- RuCu₅ (P4/mmm): HSE06 hybrid DFT calculated band gap 0.00 eV
- MgGeF₆ (magnesium hexafluorogermanate) (P3̄1c), at the lattice parameters of MgTiF₆: DFT (PBEsol) onset of strong absorption (10 per μm) 6.490 eV, reflectance at 589 nm 3.408 %, refractive index at 589 nm 1.453, extinction coefficient at 589 nm 0.000, refractive index at 193 nm 1.657, extinction coefficient at 193 nm 0.147
- IrCr₂SbO₈ (Cmmm): r2SCAN meta-GGA (remark: doubtful) density of states within about 0.4 eV of the Fermi level 0.208 states/eV per atom, spin polarisation near the Fermi level 84.78 %, largest spin moment on one atom 2.648 μB
- bixbyite yttria: DFT (PBEsol) volume 14.6 Å³ per atom; vs lab value: volume = 14.90 Å³/atom (295 K, diffraction)